compound, symmetry, case, method, remark, result, experiment
tetragonal GaCdZnLiSe4, I-4, +1.5% equibiaxial strain in (110), HSE06 hybrid DFT, -, theoretical band gap 2.40 eV, -
InGa3Al3As7, R3m, -, PET-MAD-S 1.6 (machine-learned potential), -, volume 23.6 Å³/atom, -
rhombohedral CuW4Nb2Ta, R-3m, -, r2SCAN meta-GGA, -, volume 16.2 Å³/atom, -
orthorhombic ordered MgSn0.5Si0.5N2, Aem2, -, AK13, doubtful, hole mass (harmonic mean over directions) 1.350 m_e, -
tetragonal europium diselenide (EuSe2), I4/mmm, -, DFT (PBEsol), -, energy of formation -1.48 eV/atom, -
rhombohedral ZnFe3, R-3m, alternating spin-up and spin-down (11-20) planes, r2SCAN meta-GGA, -, net moment 0.00 μB/atom, -
tetragonal CoPd2Ni, I4/mmm, -, r2SCAN meta-GGA, doubtful: it relaxed to a cell whose proportions differ from the given one's by over 8%, net moment 0.91 μB/atom, -
tetragonal Ru2LuGeSi, I4mm, -, DFT (PBEsol), -, volume 16.4 Å³/atom, -
trigonal HfFr2F6, P-3m1, -, r2SCAN meta-GGA, -, energy of formation -3.73 eV/atom, -
tetragonal Zn2WZr5, I4/mmm, "(110) plane strained biaxially by -3%, remaining dimensions unchanged", HSE03+SOC, -, theoretical band gap 0.00 eV, -
CsRbK2Ca4Bi4, I4mm, -, HSE06 hybrid DFT, -, energy of formation -0.81 eV/atom, -
monoclinic FeZrScGe2, C2/m, -, HSE06 hybrid DFT, -, density of states within about 0.2 eV of the Fermi level 0.441 states/eV per atom, -
InGa3Al2N6, C222, -3% biaxial strain in the (001) plane, r2SCAN meta-GGA, -, lowest optical phonon at the zone centre (negative if imaginary) 153.8 cm⁻¹; mean electronic relative permittivity 5.218; long-wavelength refractive index (mean over directions) 2.284, -
monoclinic In2Si2S5O, Cm, lattice parameters set to Al2Si2S5O values, HSE06 hybrid DFT, -, theoretical band gap 2.17 eV, -
tetragonal AlMnV2, P4_2/mmc, lattice parameters set to V2MoAl values, LAK, -, density of states within about 0.2 eV of the Fermi level 0.587 states/eV per atom, -
orthorhombic Pt2Nb3W3, Pmm2, -, AM05, doubtful: it includes the strain energy of another functional's geometry, energy of formation -0.17 eV/atom, -
pyrite-type GeN2, -, -3% [111] uniaxial strain, HSE06 hybrid DFT, -, onset of strong absorption (10 per μm) 5.350 eV; reflectance at 589 nm 16.82 %; refractive index at 589 nm 2.391; extinction coefficient at 589 nm 0.000; refractive index at 193 nm 2.980; extinction coefficient at 193 nm 0.348, -
tetragonal Cu4KS3, P4/mmm, "(001) plane strained biaxially by +2%, remaining dimensions unchanged", HSE03, -, theoretical band gap 0.00 eV, "unstrained Cu4KS3 (P4/mmm): band gap 0 eV (metallic, no gap)"
hexagonal Pd2Ni7, P-62m, -, MACE-MPA-0 (machine-learned potential), without LO-TO splitting, top optical phonon 273 cm-1, -
monoclinic VW2S3Se3, Cm, -3% equibiaxial strain in (100), rev-vdW-DF2, -, volume 18.2 Å³/atom, -
Fe2GaC, P63/mmc, -, optB88-vdW, not the ground state, density of states within about 0.2 eV of the Fermi level 0.849 states/eV per atom; spin polarisation near the Fermi level -48.35 %; largest spin moment on one atom 1.270 μB, -
Tl2SeCl4Br2, I4/mmm, -, DFT-LDA, -, volume 25.5 Å³/atom, -
trigonal ZnSb2, P-3m1, -, HSEsol, -, density of states within about 0.2 eV of the Fermi level 0.339 states/eV per atom; mean Fermi velocity 10.01 10⁵ m/s, -
Sr2ZnGeN, P21/m, -, rev-vdW-DF2, -, density of states within about 0.2 eV of the Fermi level 0.522 states/eV per atom, -
Sc2PbSb, Cmcm, -, DFT (PBEsol), -, energy of formation -0.70 eV/atom, -
cubic Cs2PF6, Fm-3m, -, r2SCAN meta-GGA, -, density 3.788 g/cm³; mean distance to the nearest neighbour 2.105 Å; lattice constant a 8.964 Å; mean distance from the P site to its 6 nearest neighbours 1.792 Å, -
rhombohedral TiAl2MnO6, R3, +1% equibiaxial strain in (0001), HLE17, not the ground state, largest spin moment on one atom 4.599 μB, -
orthorhombic scandium(III) sulfide (Sc2S3), Fddd, -1.2% equibiaxial strain in (001), HSE06 hybrid DFT, doubtful, mean electron mass 0.44 m_e, -
tetragonal Fe3GeO4, I-42m, under an applied pressure of 1.5 GPa, DFT (PBEsol), not the ground state, net moment 1.50 μB/atom, -
cubic Cu7Rh, Fm-3m, +1% equibiaxial strain in (001), PET-MAD-S 1.6 (machine-learned potential), -, "energy relative to the unstrained cell 1.047 meV/atom; mean in-plane stress, positive in tension 1.352 GPa", -
rhombohedral Ga5In2P6Sb, R3m, -, PET-OMat-S (machine-learned potential), -, energy of formation -0.28 eV/atom, -
triclinic C7H8P2O2, P-1, -, rVV10, -, hole mass (harmonic mean over directions) 0.769 m_e, -